First-principles data

formula & space group & system & theory & remark & result & measured \\
\hline
TiMo7 & P4/mmm & - & LDA & - & density of states within about 0.2 eV of the Fermi level 0.527 states/eV per atom & - \\
InGeP & R3m & - & r2SCAN & - & density of states within about 0.2 eV of the Fermi level 0.290 states/eV per atom; mean Fermi velocity 7.970 10⁵ m/s & - \\
delta-Al$_{3}$Ni$_{2}$ & - & - & mBEEF & - & density of states within about 0.2 eV of the Fermi level 0.257 states/eV per atom & - \\
Ru$_{3}$Mo$_{2}$C$_{2}$N$_{3}$ & R3m & at 16 GPa & PBEsol & doubtful: the average over energy may be far from the value at the Fermi level itself, and can even change the other way & density of states within about 0.2 eV of the Fermi level 0.473 states/eV per atom & - \\
CuClI & P-1 & +1.5% uniaxial strain along [100], other dimensions held & OFR2 & - & density of states within about 0.2 eV of the Fermi level 0.590 states/eV per atom & - \\
Fe2B & I4/mcm & +2.4% biaxial strain in the (001) plane, other dimensions held & PBEsol & - & density of states within about 0.2 eV of the Fermi level 0.809 states/eV per atom; spin polarisation near the Fermi level -15.62 %; largest spin moment on one atom 1.853 μB; magnetocrystalline anisotropy (positive for an easy axis) -0.012 meV/atom; magnetocrystalline anisotropy per volume (positive for an easy axis) -0.217 MJ/m³; orbital moment of the most magnetic element 0.045 μB & unstrained Fe2B (tetragonal CuAl2-type, I4/mcm): ordered moment = 1.9 μB (for Fe); unstrained Fe2B (tetragonal, I4/mcm): magnetic anisotropy constant = -0.43 MJ/m³ (293 K) \\
Ir$_{4}$Cu$_{3}$Al & I4/mmm & - & PBEsol & - & density of states within about 0.2 eV of the Fermi level 1.343 states/eV per atom; shear modulus (Hill average) 87.37 GPa; Young's modulus (Hill average) 235.9 GPa; elastic constant C11 432.0 GPa; elastic constant C12 116.2 GPa; elastic constant C13 240.6 GPa & - \\
Nb$_{3}$W$_{5}$ & Im-3m & -3.6% biaxial strain in the (001) plane, other dimensions held & r2SCAN+SOC & - & density of states within about 0.2 eV of the Fermi level 0.413 states/eV per atom & - \\
Au3Al & Immm & - & optB86b-vdW & - & density of states within about 0.2 eV of the Fermi level 0.237 states/eV per atom; mean Fermi velocity 9.310 10⁵ m/s & - \\
RuSnPb & Ima2 & - & PBEsol & - & density of states within about 0.2 eV of the Fermi level 0.768 states/eV per atom & - \\
CoPdNi$_{4}$ & C2/m & -3% uniaxial strain along [100] & HSE06 & doubtful: the cells may be in different spin or electronic states, so their differences needn't come from the stated change & density of states within about 0.2 eV of the Fermi level 0.310 states/eV per atom; spin polarisation near the Fermi level -32.80 %; largest spin moment on one atom 2.107 μB & - \\
Ni$_{3}$S & C2/m & at 5 GPa & PBEsol & - & density of states within about 0.2 eV of the Fermi level 0.913 states/eV per atom & - \\
HfTi3CrC5 & R3m & -1.5% biaxial strain in the (0001) plane & PBEsol & - & density of states within about 0.2 eV of the Fermi level 0.273 states/eV per atom; energy relative to the unstrained cell 8.103 meV/atom; mean in-plane stress, positive in tension -8.611 GPa & - \\
Co$_{2}$PtNiSi$_{4}$ & Amm2 & - & OFR2 & - & density of states within about 0.2 eV of the Fermi level 0.313 states/eV per atom; spin polarisation near the Fermi level -35.89 %; largest spin moment on one atom 0.417 μB & - \\
Nb$_{8}$Au & I4/mmm & +1% biaxial strain in the (001) plane & OFR2 & - & density of states within about 0.2 eV of the Fermi level 0.906 states/eV per atom & - \\
SiTe & Imma & - & LDA & - & density of states within about 0.2 eV of the Fermi level 0.195 states/eV per atom; mean Fermi velocity 3.703 10⁵ m/s & - \\
Ir$_{3}$Au$_{5}$ & P4/mmm & on the lattice of Ir3Rh5 & PBEsol & - & density of states within about 0.2 eV of the Fermi level 1.038 states/eV per atom & - \\
ZrVS$_{3}$Se & Pm & +1.5% uniaxial strain along [010] & MS-B86bl & - & density of states within about 0.2 eV of the Fermi level 0.296 states/eV per atom; spin polarisation near the Fermi level 77.70 %; largest spin moment on one atom 1.299 μB & - \\
TiCo$_{2}$Sn & P4/mmm & -0.5% biaxial strain in the (001) plane & mBEEF & - & density of states within about 0.2 eV of the Fermi level 0.226 states/eV per atom; mean Fermi velocity 5.275 10⁵ m/s; spin polarisation near the Fermi level 56.40 %; largest spin moment on one atom 1.288 μB & unstrained TiCo2Sn (Fm-3m): ordered moment = 1.03 μB (for Co, Moment per Co) \\
Ti$_{4}$WCu$_{3}$ & P4/mmm & -4.5% biaxial strain in the (100) plane & PBEsol+SOC & - & density of states within about 0.2 eV of the Fermi level 1.223 states/eV per atom; largest spin moment on one atom 0.493 μB; largest orbital moment on one atom, in size 0.004 μB & - \\
Ni$_{3}$Ga & Fm-3m & - & LAK & - & density of states within about 0.2 eV of the Fermi level 0.810 states/eV per atom; mean Fermi velocity 2.944 10⁵ m/s & - \\
Ca$_{2}$RuCoSn$_{4}$ & Amm2 & +0.5% biaxial strain in the (001) plane & PBEsol & - & density of states within about 0.2 eV of the Fermi level 0.532 states/eV per atom; energy relative to the unstrained cell 0.587 meV/atom; mean in-plane stress, positive in tension 0.872 GPa & - \\
Mn$_{6}$FeInO$_{2}$ & Fm-3m & - & revTPSS & - & density of states within about 0.2 eV of the Fermi level 0.571 states/eV per atom; spin polarisation near the Fermi level 1.95 %; largest spin moment on one atom 3.279 μB & - \\
Pd$_{3}$In$_{2}$Sn$_{3}$ & R-3m & at 10 GPa & r2SCAN+rVV10+SOC & - & density of states within about 0.2 eV of the Fermi level 0.338 states/eV per atom & - \\